DFT results

compound  space group  case  method  remark  cell volume per atom [Å3/atom]  expt.
rhombohedral AlB4P5  R3m, no. 160  -  DFT-PBEsol  -  13.0  -
tetragonal K2NiO2Sr2Te2  I4/mmm, no. 139  -  DFT-HSE06  not the ground state  23.7  -
cubic niobium monoxide  Pm-3m, no. 221  at 7.5 GPa  DFT-r2SCAN  -  12.2  NbO (Pm-3m) at ambient pressure: volume = 12.44 Å³/atom (diffraction)
cubic B3InN4  P-43m, no. 215  at 3 GPa  LAK  -  8.2  -
tetragonal AgNi5  P4/mmm, no. 123  -  DFT-r2SCAN  -  11.7  -
tetragonal HgP2Sr2  I4/mmm, no. 139  -  LAK  -  32.0  -
CsCl-type RuZr  -  -  DFT-PBEsol  -  16.9  volume = 17.16 Å³/atom (diffraction)
tetragonal Cu3TaTi4  P4/mmm, no. 123  -  MACE-MPA-0 (machine-learned potential)  -  15.3  -